DFT results

Within TPSS, the Ba-Pd-Mn-Ga compound BaPdMnGa in R3m, rhombohedral is found to have a density of states within about 0.2 eV of the Fermi level of 0.708 states/eV per atom, a mean Fermi velocity of 2.886 10⁵ m/s, a spin polarisation near the Fermi level of -22.99 % and a largest spin moment on one atom of 3.673 μB. Within PET-MAD-S 1.6+D3(BJ) (machine-learned potential), the sodium zinc arsenide Na4ZnAs2 in R-3m, rhombohedral is found to have a lowest optical phonon at the zone centre (negative if imaginary) of 33.55 cm⁻¹. Within DFT-PBEsol, the Sc-Ni-Ga compound Sc2Ni9Ga in P4/mmm, tetragonal (+2.4% biaxial strain in the (001) plane) is found to have a lattice constant a of 3.721 Å, a density of 7.962 g/cm³, a mean distance to the nearest neighbour of 2.514 Å, a shortest distance from Ni to its first shell of neighbours of 2.449 Å and a longest distance from Ni to its first shell of neighbours of 2.631 Å. Within DFT-PBEsol, the sodium zinc arsenide NaZn4As3 in R-3m, rhombohedral (+1.6% uniaxial strain along [11-20]) is found to have a volume of 20.0 Å³/atom. As measured, unstrained NaZn4As3 (R-3m) has a volume of 20.61 Å³/atom (200 K, diffraction). Within GLLB-SC, α-quartz SiO2 (+3% shear strain between [0001] and [11-20]) is found to have a hole mass (harmonic mean over directions) of 3.477 m_e. Within DFT (r2SCAN), Pt2Cu4Al in C2/m (on the lattice of Co2Cu4Al) is found to have a density of states within about 0.2 eV of the Fermi level of 0.309 states/eV per atom. Within r2SCAN+D4, C2H6N10O2 in P-1 (+2% biaxial strain in the (001) plane) is found to have a theoretical smallest direct gap of 3.686 eV. Within DFT (r2SCAN), a sheet of HfSn2S6 (+4.8% biaxial strain in its plane) is found to have an ionization energy of 7.06 eV. MgZnSn2As4 in Ama2 was studied in DFT-PBEsol, where its energy relative to the I-4 order equals 27.20 meV/atom. Within PBEsol+D3, Sr4Bi2Se in I4/mmm (remark: doubtful: the gap is so narrow that the bands may be crossed or inverted) is found to have a theoretical smallest direct gap of 0.094 eV. Within MGGAC, Br in I4/mmm, tetragonal is found to have a density of states within about 0.2 eV of the Fermi level of 0.436 states/eV per atom and a mean Fermi velocity of 12.52 10⁵ m/s. Sr2SH2 in P-3m1, trigonal (+4.5% shear strain between [1-100] and [0001]) was studied in vdW-DF-cx, where its theoretical smallest direct gap equals 3.050 eV.